DFT results

compound  symmetry  functional  result  expt.
ScB2C  Pbam, orthorhombic  r2SCAN meta-GGA  avg. Bader vol. (Sc) 9.4 Å^3; avg. Bader vol. (B) 7.1 Å^3; avg. Bader vol. (C) 13.6 Å^3  -
Ca2IrGa12  P4/mmm, tetragonal  r2SCAN meta-GGA  Ca 3d partial density of states at the Fermi level per eV per Ca atom 0.29; Ir 5d partial density of states at the Fermi level per eV per Ir atom 0.27; Ga 4s partial density of states at the Fermi level per eV per Ga atom 0.039; Ga 4p partial density of states at the Fermi level per eV per Ga atom 0.24  -
Nb5B2S2  Cmce, orthorhombic  r2SCAN meta-GGA  n(Nb 4d) per atom summed over filled states 4.2; DOS-weighted average of E − E_F over occupied Nb 4d states -3.12 eV; n(B 2p) per atom summed over filled states 2.5; DOS-weighted average of E − E_F over occupied B 2p states -3.91 eV; n(S 3p) per atom summed over filled states 4.4; DOS-weighted average of E − E_F over occupied S 3p states -6.09 eV  -
Nd4FeOS6  P63mc  r2SCAN meta-GGA  volume per atom 21.2 Å^3/atom  -
C14H20O6  P-1, triclinic  r²SCAN+rVV10  Bader partial charge averaged over C sites 0.37 e; Bader partial charge averaged over H sites 0.10 e; Bader partial charge averaged over O sites -1.20 e  -
scandium monoselenide (ScSe)  P63/mmc, hexagonal  r2SCAN meta-GGA  imaginary part of the dielectric constant due to interband transitions at 3 eV 2.1; imaginary part of the dielectric constant due to interband transitions at 5 eV 7.3  -
Ra2NpO2(PO4)2  C2/m, monoclinic  r2SCAN meta-GGA  conduction-band effective mass along b 2.8 mₑ  -
SrNi6Sn6  Immm, orthorhombic  r2SCAN meta-GGA  principal EFG component V_zz at the Sr site -2.51 ×10²¹ V/m²; Sr quadrupolar asymmetry parameter η_Q 0.14; abs(C_Q) for Sr 18.5 MHz; highest Sr NQR frequency 3.07 MHz  -
Pr4Pd10In21  C2/m, monoclinic  r2SCAN meta-GGA  n(Pr 5d) per atom summed over filled states 2.3; DOS-weighted average of E − E_F over occupied Pr 5d states -2.30 eV; n(Pd 4d) per atom summed over filled states 9.3; DOS-weighted average of E − E_F over occupied Pd 4d states -3.34 eV; n(In 5s) per atom summed over filled states 1.1; DOS-weighted average of E − E_F over occupied In 5s states -5.79 eV  -
Mn2ZrSnO6  R3, rhombohedral  r²SCAN+U  avg. Bader vol. (Mn) 10.5 Å^3; avg. Bader vol. (Zr) 10.1 Å^3; avg. Bader vol. (Sn) 9.9 Å^3; avg. Bader vol. (O) 13.2 Å^3  -
Mg2Ag5Ga2  C2/c  r2SCAN meta-GGA  plasma energy 5.06 eV; RMS Fermi velocity 7.92 ×10⁵ m/s; product of resistivity and mean free path 16.4 ×10⁻¹⁶ Ω m²; minimum unscreened plasma frequency 4.76 eV; maximum plasma frequency 5.37 eV; product of bulk resistivity and mean free path (ρ_0λ) along the optimal axis 14.6 ×10⁻¹⁶ Ω m²  -
BiCuW2O8  P-1, triclinic  r2SCAN meta-GGA  m_h* (16° from b) 2.7 mₑ; valence-band hole effective mass at an angle of 16° to the reciprocal axis a* 4.4 mₑ; hole effective mass m_h* at 8° from the (001) normal 25 mₑ  -
Ag2CrO5  C2/c, monoclinic  HSE06 hybrid DFT  calculated minimum direct band gap 0.85 eV  -
potassium hexafluorobismuthate (KBiF6)  P42/mcm, tetragonal  r2SCAN meta-GGA  volume per atom 17.6 Å^3/atom  KBiF6 (P-4c2): volume = 17.33 Å³/atom (diffraction)
As2Se2S  C2/m, monoclinic  r²SCAN+rVV10  shear modulus 9.7 GPa; tensile modulus 25.3 GPa; Poisson's ratio ν 0.31; calculated density 4.75 g/cm3; bulk modulus (K) 17.1 GPa; elastic anisotropy index Aᵁ 5.1  -
Zn2In2Ga  P4/mbm, tetragonal  r2SCAN meta-GGA  unscreened Drude plasma energy 8.92 eV; unscreened plasma energy (minimum over polarisation directions) 8.55 eV; energy of the lowest-lying plasmon 11.83 eV; −ε′/ε″ (633 nm) 2.7; α_s (opaque sample) 10 %; luminous transmittance of a 10 nm thick film 13 %  -
Ni7Pt  Fm-3m, cubic  r2SCAN meta-GGA  avg. Bader vol. (Ni) 10.6 Å^3; avg. Bader vol. (Pt) 16.1 Å^3  -
Na2WF6  P42/mnm, tetragonal  r²SCAN+U  volume per atom 14.1 Å^3/atom  -
La3CoIn3Sn2  P-62m  r2SCAN meta-GGA  n(La 5d) per atom summed over filled states 2.2; DOS-weighted average of E − E_F over occupied La 5d states -2.07 eV; n(La 4f) per atom summed over filled states 0.1; DOS-weighted average of E − E_F over occupied La 4f states -1.50 eV; n(Co 3d) per atom summed over filled states 7.8; DOS-weighted average of E − E_F over occupied Co 3d states -1.91 eV  -
La6YIn2  C2/m, monoclinic  r2SCAN meta-GGA  L* value 86; CIELAB red-green coordinate a* -1; CIELAB b* 1; C*_ab 1  -
Fe2RhPd  P4/mmm, tetragonal  r2SCAN meta-GGA  bulk modulus B 192 GPa  -
KInAl2Cl8  R-3  r²SCAN+rVV10  hull distance 15 meV per atom; atomization energy per atom 3.63 eV per atom; calculated density 2.42 g/cm3  -
lithiomarsturite (LiCa2Mn2Si5O14(OH))  -  r²SCAN+U  elastic stiffness C11 176 GPa; elastic stiffness C12 53.7 GPa; elastic stiffness C13 49.9 GPa; elastic stiffness C22 186 GPa; elastic stiffness C23 74.2 GPa; elastic stiffness C33 213 GPa  -
TiMoGe4  C2/m, monoclinic  r2SCAN meta-GGA  volume-normalized absorption cross section of a small nanosphere in water (400–700 nm) 8.8 μm²/μm³; volume-normalized absorption cross section of a small nanosphere in water (700–1350 nm) 4.2 μm²/μm³  -
Y4GeAsS2  P2/m, monoclinic  r2SCAN meta-GGA  volume-normalized absorption cross section of a small nanosphere in water (400–700 nm) 14 μm²/μm³; volume-normalized absorption cross section of a small nanosphere in water (700–1350 nm) 12 μm²/μm³  -
HoNiC2  Amm2, orthorhombic  r2SCAN meta-GGA  n(Ho 5d) per atom summed over filled states 2.0; DOS-weighted average of E − E_F over occupied Ho 5d states -4.27 eV; n(Ni 3d) per atom summed over filled states 8.7; DOS-weighted average of E − E_F over occupied Ni 3d states -2.96 eV; n(C 2p) per atom summed over filled states 3.3; DOS-weighted average of E − E_F over occupied C 2p states -5.73 eV  -
Li2GeO3  Cmc21  r²SCAN shifted to the HSE06 gap  direct optical absorption onset E_onset at 1 μm⁻¹ 5.75 eV; calculated blueshift of the absorption onset from the bandgap 0.08 eV; direct optical absorption onset E_onset at 10 μm⁻¹ 6.27 eV; direct contribution to the absorption coefficient at 589 nm 0.00 per μm; ideal solar cell efficiency η (thickness L = 0.5 μm, direct absorption) 0.0 %  -
HfTi4Nb  P21/m, monoclinic  r2SCAN meta-GGA  avg. Bader vol. (Hf) 24.5 Å^3; avg. Bader vol. (Ti) 15.9 Å^3; avg. Bader vol. (Nb) 23.2 Å^3  -
Rb3CePa2Te6  C2/m, monoclinic  r²SCAN+rVV10  enthalpy of formation -1.30 eV per atom  -
Sr4Ti3IrO12  P4/m, tetragonal  r2SCAN meta-GGA  band gap pressure coefficient -1.0 meV/GPa; calculated volume deformation potential of the band gap a_V 0.19 eV; bulk modulus (K) 188 GPa  -
Ca2HfZrN4  P2/m, monoclinic  r2SCAN meta-GGA  energy offset between the first and second valence bands 0.00 eV  -
Zr2Ir5AlB2  P4/mbm, tetragonal  r2SCAN meta-GGA  volume per atom 13.7 Å^3/atom  -